DFT results

Compound; Symmetry; Case; Method; Remark; Result; measured
Cd4ZnSe2Te3; Imm2; -; r2SCAN; without LO-TO splitting; highest optical phonon frequency at Γ 187 cm⁻¹; -
1T-PtTe2; -; ε_biax = -2.4% in the (0001) plane; HSE06; -; computed band gap Eg 0.00 eV; PtTe2 (1T monolayer, P-3m1): band gap = 0.51 eV (monolayer, film, scanning tunneling spectroscopy)
Ta-Mo compound TaMo; #12; -; HSE06; -; computed band gap Eg 0.00 eV; -
ScZrZn2; P4/mmm; -; HSE06; -; "average DOS within approximately ±0.2 eV of the Fermi level 0.550 states/eV per atom; average band velocity magnitude at EF 3.737 10⁵ m/s; Voigt–Reuss–Hill shear modulus 49.95 GPa; VRH Young's modulus 127.1 GPa; elastic modulus C11 125.2 GPa; elastic modulus C12 79.81 GPa"; -
Hf2GaC (hafnium gallium carbide); #166; -1.5% axial strain in the [11-20] direction; PBEsol; without LO-TO splitting; highest optical phonon frequency at Γ 622 cm⁻¹; -
Sr-Ag compound Sr2Ag; #58; P = 1 GPa; PET-OMat-S (machine-learned potential); -; V/N 41.7 Å3/atom; -
CaAuZn2Si (calcium gold zinc silicide); #107; -; MACE-MPA-0 (machine-learned potential); -; bulk modulus 71 GPa; -
Mg2GeO4; #164; -; PBEsol+D3(BJ); doubtful: it includes the strain energy of another functional's geometry; E_f -2.39 eV atom⁻¹; -
ω-Nb; -; +3% axial strain in the [1-100] direction; rMS-RPBEl; -; "average DOS within approximately ±0.2 eV of the Fermi level 0.988 states/eV per atom; average band velocity magnitude at EF 4.414 10⁵ m/s; energy relative to the unstrained structure 7.666 meV per atom; uniaxial stress (tension positive) 4.721 GPa"; -
VO (vanadium oxide); #166; -; TPSS; -; V/N 8.8 Å3/atom; VO (Fm-3m): volume = 8.57 Å³/atom (diffraction)
Ti4Mo4C3N; #107; -; PBEsol; -; bulk modulus 254 GPa; -
CaZrHf2O7 (calcium zirconium hafnium oxide); #5; +2% biaxial strain in (001), no Poisson relaxation; PBEsol; -; "energy relative to the unstrained structure 10.14 meV per atom; mean biaxial stress (tension positive) 5.167 GPa"; -
BiAsTe2S; #10; at the lattice parameters of BiSbTe2S; HSE06+D3(BJ); -; computed band gap Eg 0.41 eV; -
In2AlGaP3As; Cm; -; HSE06; -; V/N 23.6 Å3/atom; -
ZrMnCoGe; F-43m; -; PBEsol; -; V/N 13.3 Å3/atom; -
CrCo2Al; Fm-3m; -; LDA; -; "average DOS within approximately ±0.2 eV of the Fermi level 1.071 states/eV per atom; average band velocity magnitude at EF 1.201 10⁵ m/s; spin polarization near the Fermi level 97.14 %; largest local spin magnetic moment μ_spin 1.391 μB"; -
Ti-Ir-Bi compound TiIrBi; #216; -; LDA; -; lowest zone-center optical phonon frequency (negative if imaginary) 168.9 cm⁻¹; -
HfRhPdAg; Pmmm; -; HSE06; -; E_f -0.73 eV atom⁻¹; -
PdInBi; P63mc; -; MS-B86bl; -; average DOS within approximately ±0.2 eV of the Fermi level 0.485 states/eV per atom; -
GeBi2Te4; #166; -; r²SCAN+rVV10; -; V/N 32.5 Å3/atom; volume = 29.61 Å³/atom (diffraction)
Ru-Ni compound RuNi8; #139; -; MACE-MPA-0 (machine-learned potential); -; lowest zone-center optical phonon frequency (negative if imaginary) 152.7 cm⁻¹; -
CaGe4O9; C2; +0.5% biaxial strain in the (010) plane; HSE06; -; computed direct band gap 5.151 eV; -
rhombohedral WS2; -; -2.4% axial strain in the [1-100] direction; optB88-vdW; -; "energy relative to the unstrained structure 7.804 meV per atom; uniaxial stress (tension positive) -5.762 GPa"; -
Ga7NP3As3; R3m; -; PBEsol; -; "Voigt–Reuss–Hill shear modulus 42.23 GPa; VRH Young's modulus 108.0 GPa; elastic modulus C11 136.9 GPa; elastic modulus C12 61.88 GPa; elastic modulus C13 41.75 GPa; elastic modulus C33 170.7 GPa"; -